Static dielectric constant: theory against experiment

BaTe2O6 (Cmcm)
- calculated, r2SCANh: 26.4
- calculated, DFT-PBEsol: 34.28
- calculated, DFT-r2SCAN: 26.94
- experiment: 21 (ceramic, microwave frequency)

1T-HfSe2 (P-3m1)
- calculated, r2SCAN and r2SCAN+rVV10: 31.2
- calculated, DFT-r2SCAN: 29.2
- calculated, PBE+D3(BJ): 43
- experiment: 38.2 (in the basal plane, infrared reflectivity)

two-layer pseudowollastonite (CaSiO3)
- calculated, r2SCAN0: 8.5
- calculated, r2SCANh: 8.9
- calculated, DFT-HSE06: 9.6
- calculated, DFT-PBEsol: 10.38
- calculated, DFT-r2SCAN: 9.1
- experiment: 6.82 (α, ceramic, microwave frequency)

TlPbI3 (Cmcm)
- calculated, r2SCAN and r2SCAN+rVV10: 20.5
- calculated, r2SCAN+rVV10: 20.6
- experiment: 35 (CaIrO3 type, single crystal)

Ba5Ta4O15 (P-3m1)
- calculated, DFT-PBE: 54.2
- calculated, DFT-HSE06: 43
- calculated, revPBE: 78.7
- calculated, DFT-r2SCAN: 38.77
- calculated, DFT (LDA): 34.7
- calculated, r2SCAN+rVV10: 34
- calculated, PBE0: 42.1
- calculated, DFT-PBEsol: 39.91
- experiment: 30 (ceramic, microwave frequency)
- experiment: 28 (ceramic, at 5.55 GHz)
- experiment: 30.2 (powder, microwave dielectric resonator)

fluorite CdF2
- calculated, DFT (LDA): 7.638
- calculated, DFT-PBEsol: 8.153
- calculated, DFT-r2SCAN: 7.91
- calculated, PBE0: 8.79
- calculated, RPBE: 10.68
- calculated, DFT-HSE06: 8.96
- calculated, DFT-PBE: 9.48
- calculated, HSE06+D3: 8.22
- experiment: 8.33 (300 K, 100 kHz to 10 MHz)

SrMnO3 (Pm-3m)
- calculated, r2SCAN+U, with HSE06's ε∞: 94.4
- calculated, r2SCAN+U and HSE06: 94.2
- experiment: 110 (5 K, dielectric measurement at 1 MHz)

BGO (Bi4Ge3O12)
- calculated, DFT-PBE: 16.5
- calculated, HSEsol: 14.4
- calculated, DFT-HSE06: 14.1
- calculated, revPBE: 16.1
- calculated, RPBE: 15.8
- calculated, PBE+D3: 17
- calculated, DFT-PBEsol: 16.6
- calculated, PBE0: 14.1
- experiment: 16 (cubic, single crystal, unclamped)
- experiment: 16.4 (eulytite, single crystal, 298 K)

ilmenite NiTiO3 (R-3)
- calculated, DFT-HSE06: 18.8
- calculated, DFT (LDA): 29.3
- calculated, DFT-PBEsol: 26.4
- calculated, PBE0: 18.7
- calculated, BLYP: 24.1
- calculated, DFT-PBE: 23.3
- calculated, PBEsol+U: 20.1
- calculated, B3LYP: 20.4
- experiment: 17.1 (powder, impedance spectroscopy at 1 kHz)
- experiment: 18 (ceramic)
- experiment: 14.83 (powder, 0 K, capacitance at 1 kHz)

RbCoF3 (Pm-3m)
- calculated, PBE+U: 7.73
- calculated, revPBE: 9.66
- calculated, r2SCAN+U and HSE06: 6.19
- calculated, r2SCAN+U, with HSE06's ε∞: 6.18
- calculated, r2SCAN+D4, with PBEsol+U's ε∞: 6.45
- calculated, DFT-PBEsol: 7.84
- calculated, r2SCAN, with PBEsol+U's ε∞: 6.53
- calculated, DFT-PBE: 8.39
- experiment: 6.32 (infrared reflectivity fit)
- experiment: 6.14 (capacitance at 100 kHz)

rhombohedral BaTiO3
- calculated, r2SCAN+D3(BJ)-ATM: 43.48
- calculated, DFT-PBE: 31.48
- calculated, RPBE: 26.97
- calculated, DFT (LDA): 82.14
- calculated, DFT-HSE06: 35
- calculated, DFT-PBEsol: 49.29
- calculated, DFT-r2SCAN: 38.8
- calculated, r2SCANh: 36.7
- experiment: 500 (trigonal perovskite, 173 to 203 K, approximate, below 100 MHz)

LiBC (P63/mmc)
- calculated, DFT-PBE: 17.1
- calculated, DFT-PBEsol: 17.18
- calculated, DFT-r2SCAN: 15.1
- experiment: 15 (Lorentz-oscillator fit of infrared reflectivity)